Computed values

According to PBEsol, Sc substituting for Nb (site 1 of 2) in Ta3Nb2VC3 [P3m1] (1 in 8) has a DOS within ~0.4 eV of EF of 0.479 states/eV per atom.
At the PBEsol level, a strontium-for-europium substitution in cubic europium hexaboride [Pm3̄m] (on 1 of 4 sublattice sites) shows a DOS within ~0.4 eV of EF of 0.804 states/eV per atom, a near-EF spin polarization of 94.59 %, a net spin magnetic moment per cell of 20.43 Bohr magnetons and a highest spin moment of any atom of 6.477 Bohr magnetons.
According to r²SCAN, a tungsten-for-titanium substitution in rhombohedral CrTiCN [R3m] (25% W doping, +2% biaxial strain in the (0001) plane) (remark: not the ground state) has a net spin magnetic moment per cell of 9.661 Bohr magnetons and a highest spin moment of any atom of 2.470 Bohr magnetons.
According to LDA, tetragonal GeScBiTe₄ [I4̄m2] (remark: doubtful: the cell and its end members may not have kept one structure) has a formation energy referenced to the I4̄m2 phases of GeSc₂Te₄ and GeBi₂Te₄ of 30.30 meV atom⁻¹.
According to optB88-vdW, the (0001) ilmenite-type lithium niobate surface (18.9 Å thin film) has a CBM depth below vacuum of 3.1 eV. When LiNbO3 (R3c) is measured, the electron affinity is 1.5 eV.
According to PBE, hexagonal Pt₂Si₃ [P6₃/mmc] has a unit cell dimension a of 3.939 Å, a c lattice constant of 12.09 Å, a density of 9.699 g/cm^3, a mean nearest-neighbour (NN) spacing of 2.478 Å and a shortest interatomic contact of 2.434 Å. When Pt2Si3 (P63/mmc) is measured, a = 3.841, c = 11.924 Å (film, X-ray diffraction).
At the PBE level, a (100) film of Fe₂Co₄Ni (roughly 10 angstroms thick, using the ordered phase's crystallographic axes) shows a DOS within ~0.2 eV of EF of 1.075 states/eV per atom, a near-EF spin polarization of -68.05 % and a highest spin moment of any atom of 2.647 Bohr magnetons.
At the PBE+D3(BJ)-ATM level, potassium chloride shows a volume of 31 A^3/atom. Experiment gives it a volume of 30.94 Å³/atom (diffraction).
According to PBE+D4, neutral antisite aluminum on the gallium sublattice in rhombohedral Al₂InGaO₆ [R3] (supercell size: 40 atoms, reference: pure elements) (remark: doubtful: it includes the strain energy of another functional's geometry) has a formation energy of -2.9 eV.
At the PBE level, the (001) orthorhombic Hf₂ZrC₃ surface [Immm] (4.9 Å thin film) shows a WF of 3.6 eV.
According to PBE, the (112̄0) rhombohedral TaCu surface [R3̄m] (8.4 Å thin film) has a mean nearest-neighbour (NN) spacing of 2.628 Å, a distance between the top and bottom atomic planes of the slab of 6.751 Å and a shortest interatomic contact of 2.605 Å.
According to rSCAN, a neutral silicon monovacancy (next to 1 Co, 3 Ni and 6 Si) in trigonal TiCoNiSi₆ [P3m1] (36-atom supercell) has a DOS within ~0.4 eV of EF of 0.342 states/eV per atom.
At the PBEsol level, the (100) orthorhombic Si₂CGe surface [Pmn2₁] (10.1 Å thin film) shows an E_vac − E_VBM of 4.9 eV.
At the PET-OMat-S (machine-learned potential) level, a sheet of In₈Te₄SeS₃ shows a ΔHf of -0.4 eV per atom.
According to MACE-MPA-0 (machine-learned potential), LaSbO4 [Pbcn] has a ΔHf of -2.6 eV per atom.
At the PBE level, the (112̄0) alpha-sodium ferrite surface [R3̄m] (7.6 Å thin film) (remark: not the ground state) shows a surface formation energy of 0.6 J/m².